DFT results

We ran r2SCAN on orthorhombic cadmium(II) selenide (CdSe) (Cmc2_1) and found that its lattice constant a is 4.345 Å, its lattice constant b is 7.521 Å, its lattice constant c is 7.084 Å, its density is 5.492 g/cm³, its mean distance to the nearest neighbour is 2.657 Å and its mean distance from Cd to its 4 nearest neighbours is 2.659 Å. Measurements on CdSe (wurtzite, P63mc) find a density of 5.6738 g/cm³ (298 K, X-ray density). We ran r2SCAN+D3(BJ) on 2H-WSe2 (P63/mmc) (+3.6% shear strain between [11-20] and [1-100]) (remark: without LO-TO splitting) and found that its highest zone-center phonon frequency is 311 cm-1. Measurements on unstrained WSe2 (P63/mmc) find a highest zone-centre phonon of 310 cm⁻¹ (resonant Raman scattering). When triclinic ordered BaSb0.5As1.5Bi (P1) is calculated with r2SCAN, the highest zone-centre vibration of the computed cell is 224.1 cm⁻¹ and the energy of mixing from BaAs2Bi and BaSb2Bi in the C2/m structure is 4.017 meV/atom. We ran BEEF-vdW on tetragonal GeSiCSn (P-4m2) and found that its volume is 18.9 Å³/atom. We ran PBEsol on tetragonal TiPtAuLi (I-4m2) and found that its density of states within about 0.2 eV of the Fermi level is 0.677 states/eV per atom, its mean Fermi velocity is 4.891 10⁵ m/s, its shear modulus (Hill average) is 33.37 GPa, its Young's modulus (Hill average) is 93.01 GPa, its Drude plasma energy (mean over directions) is 5.396 eV and its resistivity times mean free path, ρλ (mean over directions) is 8.534 10⁻¹⁶ Ω m². We ran PBEsol+DMFT on tetragonal VPd2Au (P4/mmm) (with the lattice vectors of VPd2Cu) and found that its largest lasting moment of a d shell in the paramagnet is 0.607 μB, its largest instantaneous moment of a d shell is 2.023 μB and its mass enhancement of the quasiparticles is 1.408. When orthorhombic FeGa2 (Fddd) is calculated with SOGGA, the shear modulus (Hill average) is 83.92 GPa, the Young's modulus (Hill average) is 215.2 GPa, the highest zone-centre vibration of the computed cell is 317.7 cm⁻¹, the Poisson's ratio (Hill average) is 0.282, the longitudinal speed of sound in a polycrystal is 5.675 km/s and the transverse speed of sound in a polycrystal is 3.126 km/s. We ran HISS+SOC on monoclinic IrSnTe (P2_1/c) (-4.5% biaxial strain parallel to (001)) and found that its theoretical band gap is 0.68 eV. We ran LDA on cubic RbLi2As (Fm-3m) and found that its hole mass (harmonic mean over directions) is 0.237 m_e. We ran HSE06 on monoclinic Mg2Hg4SeS5 (Cm) and found that its mean distance from S to its 4 nearest neighbours is 2.533 Å and its mean distance from Se to its 4 nearest neighbours is 2.609 Å. We ran GAM on tetragonal Na2NiSnTe4 (I-4) (remark: doubtful: it relaxed to a cell whose proportions differ from the given one's by over 8%) and found that its formation energy is -0.28 eV/atom. When monoclinic ordered In0.5Al0.5S (C2/c) is calculated with PBEsol, the theoretical smallest direct gap is 0.822 eV. We ran MACE-MPA-0 (machine-learned potential) on orthorhombic ordered Ni2Ga0.5Al0.5Sn (Pmmm) and found that its lowest optical phonon at the zone centre (negative if imaginary) is -30.68 cm⁻¹. We ran LDA on monoclinic Au2CS3 (P2_1/m) and found that its density of states within about 0.4 eV of the Fermi level is 0.110 states/eV per atom. When trigonal Y2ZrN3 (P-3m1) (at a pressure of 16 GPa) is calculated with PBEsol, the volume is 12.4 Å³/atom. We ran DD-r2SCANH on monoclinic Cu2CdSiSTe2Se (Cm) ([100], [010] shear strain component = +1.2%) and found that its theoretical smallest direct gap is 1.309 eV. We ran BLYP+SOC on MgV2Rh3 (P4/mmm) (on the lattice of MgTi2Rh3) and found that its net magnetic moment is 0.44 μB/atom. We ran MS-B86bl on tetragonal Au2AgZn (P4/mmm) (at a pressure of 16 GPa) and found that its density of states within about 0.2 eV of the Fermi level is 0.255 states/eV per atom and its mean Fermi velocity is 12.21 10⁵ m/s. When monoclinic VAu (P2/m) is calculated with HSE06, the shear modulus (Hill average) is 69.41 GPa, the Young's modulus (Hill average) is 185.8 GPa, the Poisson's ratio (Hill average) is 0.339, the longitudinal speed of sound in a polycrystal is 4.557 km/s, the transverse speed of sound in a polycrystal is 2.252 km/s and the elastic Debye temperature is 304.9 K. When trigonal Pd2CuAl3 (P-3m1) is calculated with r2SCAN-L, the volume is 13.9 Å³/atom. We ran r2SCAN+D3(BJ) on triclinic ordered NbOI0.5Br1.5 (P1) (under uniaxial strain of +3% in the [010] direction) and found that its lowest optical phonon at the zone centre (negative if imaginary) is 63.59 cm⁻¹. When trigonal ordered Cd0.875Hg0.125Te (P3m1) is calculated with PET-MAD-S 1.6 (machine-learned potential), the shear modulus (Hill average) is 13.46 GPa, the Young's modulus (Hill average) is 36.13 GPa, the elastic constant C11 is 57.60 GPa, the elastic constant C12 is 30.89 GPa, the elastic constant C13 is 25.19 GPa and the elastic constant C33 is 66.14 GPa. We ran PBEsol on rhombohedral FrTlBr2 (R-3m) and found that its static dielectric constant is 11.5. We ran PBEsol on triclinic ScAsSSe3 (P1) and found that its elastic Debye temperature is 207.8 K.